Calculated properties

RPBE gives a (010) slab of monoclinic Pb₆S₅Se [C2/m, No. 12] (18.9 Å thick layer) (remark: doubtful: it includes the strain energy of another functional's geometry) a surface energy per unit area of 0.23 J/m². PBE predicts that a (100) slab of θ-Al₂Cu [I4/mcm, No. 140] (12.2 Å thick layer) (remark: doubtful: the k-mesh, or the interpolation on it, may be too coarse) has a min. internuclear distance of 2.420 Å. r²SCAN gives a (110) slab of delta-hafnium mononitride (11.3 Å thick layer) a calculated band gap of 0.00 eV. In experiments on bulk HfN (Fm-3m), the band gap is 0 eV (a metal, no gap). r2SCAN+rVV10 predicts that Si_Ga in trigonal GaIn₃Se₃Te [P3m1, No. 156] (sublattice concentration 1/4) (remark: doubtful) has a net spin magnetization integrated over the cell of 0.333 Bohr magnetons and a maximum site-projected spin moment of 0.033 Bohr magnetons. MEAM (force field) gives the (11-20) surface of L11 NiCu [R-3m] (6.2 Å film) a surface energy per unit area of 1.66 J/m². MACE-MPA-0 (machine-learned potential) predicts that a (112̄0) slab of rhombohedral GaInMgO₄ [R3m, No. 160] (5.1 Å thick layer) has a surface energy per unit area of 1.11 J/m². r²SCAN predicts that H2Cd2O2BrCl [P3m1] has a calculated direct gap Eg,dir of 2.282 eV. SevenNet-l3i5 (machine-learned potential) predicts that trigonal C₂InV [P3m1, No. 156] has an elastic stiffness constant C44 of 32.88 GPa.